Computed values

Calculations on WZr3N6 (Cmc2_1, orthorhombic) with SCAN+rVV10 (remark: doubtful: it includes the strain energy of another functional's geometry) yield a heat of formation of -1.50 eV/atom.
Calculations on Al substituting for Si (site 1 of 3) in Mn11Si5 (Pm-3m) (1 in 10) with PBEsol+DMFT yield a maximum PM-phase persistent d-shell moment of 2.400 Bohr magnetons and a highest instantaneous on-site magnetic moment of the d electrons of 2.825 Bohr magnetons.
Calculations on ordered BaPb3Se2.5S1.5 (I4/mmm, tetragonal) with hybrid DFT (HSE06) yield a ρ of 6.918 g/cc, an average nearest-neighbor distance ⟨d_NN⟩ of 3.022 Å, a unit-cell edge length a of 6.223 Å, a c of 24.90 Å, an avg. distance from S to its 6 NNs of 3.094 Å and an avg. distance from Se to its 6 NNs of 3.123 Å.
With DFT (LDA), we obtain for an ordered Cd0.25Zn0.75S(11-20) slab (R3m, rhombohedral) (film 3.9 angstroms in thickness) a theoretical band gap E_g of 2.68 eV. When Cd0.25Zn0.75S (alloy, P63mc) is measured, the band gap is 3.2 eV (film, optical absorption).
With hybrid DFT (HSE06), we obtain for AgLiCs2Cl4 (P4mm, tetragonal) a ρ of 3.506 g/cc, an average nearest-neighbor distance ⟨d_NN⟩ of 2.749 Å, a unit-cell edge length a of 5.016 Å, a c of 9.835 Å and an average distance from Cl to the nearest atom of 2.528 Å.
Calculations on Ta2Zr4Si5 (C2/m, monoclinic) with SCAN yield a N(E) within ~0.4 eV of E_F of 0.431 states/eV per atom.
Calculations on an Ag2TbSi2(100) slab (I4/mmm, tetragonal) (film 4.1 angstroms in thickness) with SevenNet-0 (machine-learned potential) yield a surface formation energy of 1.10 J m-2.
Calculations on kyanite (Al2SiO5) with DFT (LDA) (remark: doubtful: it includes the strain energy of another functional's geometry) yield a heat of formation of -3.37 eV/atom. Experimentally, it has a formation enthalpy of -618.7 kcal/mol (kyanite, 298 K).
Calculations on perovskite LuLaO3 with DFT (PBEsol) yield a median energy of optical transitions of 8.120 eV.
Calculations on a Ti2FeO5(001) slab (Cmcm, orthorhombic) (film 10.0 angstroms in thickness) with DFT (PBEsol) yield a CBM depth below vacuum of 3.66 eV.
With HSE06+D3, we obtain for N2S3Cl2 (P2_1, monoclinic) an avg. interlayer spacing of 4.416 Å.
With r²SCAN+D3(BJ)-ATM, we obtain for a GaMgAs(001) slab (C2, monoclinic) (film 7.5 angstroms in thickness) a N(E) within ~0.2 eV of E_F of 0.050 states/eV per atom.
Calculations on a Zn2Rh2Y(100) slab (P4/mbm, tetragonal) (film 10.8 angstroms in thickness) with DFT (r2SCAN) yield a N(E) within ~0.2 eV of E_F of 0.453 states/eV per atom.
With DFT (PBEsol), we obtain for Pt2YSrP2 (P-3m1, trigonal) a N(E) within ~0.2 eV of E_F of 0.232 states/eV per atom, an arithmetic mean of the Voigt and Reuss shear moduli of 48.28 GPa, a VRH Young's modulus of 126.6 GPa, a c11 of 225.6 GPa, a c12 of 128.2 GPa and a c13 of 58.11 GPa.
Calculations on the (110) surface of Na2LiRhH6 (Fm-3m) (5.1 Å film) with hybrid DFT (HSE06) yield a theoretical band gap E_g of 4.34 eV.
With rev-vdW-DF2, we obtain for a GaPt2CaSi(100) slab (P4/nmm, tetragonal) (film 4.1 angstroms in thickness) (remark: doubtful) a N(E) within ~0.2 eV of E_F of 0.539 states/eV per atom.
Calculations on a gallium dopant on a germanium site (site 6 of 6) in Ge11C (C2, monoclinic) (substituted fraction x = 1/22) with DFT (r2SCAN) yield a substitution energy E_sub of -0.05 eV.
With hybrid DFT (HSE06), we obtain for Hg2SnZnPb4Te8 (C2/m, monoclinic) a N(E) within ~0.4 eV of E_F of 0.170 states/eV per atom.
Calculations on SrAgF4 (I4/mcm) with DFT (r2SCAN) yield a heat of formation of -2.77 eV/atom.
Calculations on Na substituting for Al in MgAl2O4 (Cmcm) (25% Na) with r²SCAN+D3(BJ)-ATM yield a total magnetization of the cell of 2 Bohr magnetons and a maximum local spin moment of 0.619 Bohr magnetons.
Calculations on a selenium dopant on a sulfur site (site 1 of 3) in a sheet of ordered InGaS1.5Te1.5 (substituted fraction x = 1/6) with DFT (r2SCAN) yield a unit-cell edge length a of 3.953 Å, a lattice parameter b of 6.695 Å, a thickness d from the bottommost to the topmost atom of 8.156 Å, an average of the 3 shortest interatomic distances from the doping site of 2.506 Å and a change in the in-plane area per atom of 0.782 %.
With rVV10, we obtain for a sheet of HgTeCl (P-1) (3 layers) a reciprocal of the direction-averaged inverse hole effective mass of 0.202 m0.
Calculations on a LuKO2(11-20) slab (P6_3/mmc, hexagonal) (film 8.4 angstroms in thickness) with DFT (PBEsol) yield a valence band maximum below the vacuum level of 3.00 eV.
With hybrid DFT (HSE06), we obtain for a neutral aluminum-site vacancy (7-fold site) in Al7Cu2Y2Ca (C2/m, monoclinic) (36-atom host supercell, chemical potentials taken from the elemental phases) (remark: doubtful: it includes the strain energy of another functional's geometry) a defect formation enthalpy ΔH_f of 2.14 eV.